When unstrained BaH2 (Pnma) is measured, the volume is 18.54 Å³/atom (diffraction).
Q: What does optB88-vdW give for barium hydride (BaH2) in Pnma, No. 62 (uniaxially strained by -2.4% along [100])?
A: The volume is 18.2 Å³ per atom.

Measurements on Co (P63/mmc) find a volume of 11.08 Å³/atom (diffraction).
Task: estimate the SevenNet-l3i5 (machine-learned potential) result for hcp cobalt (initially HCP).
Answer: volume 10.8 Å³ per atom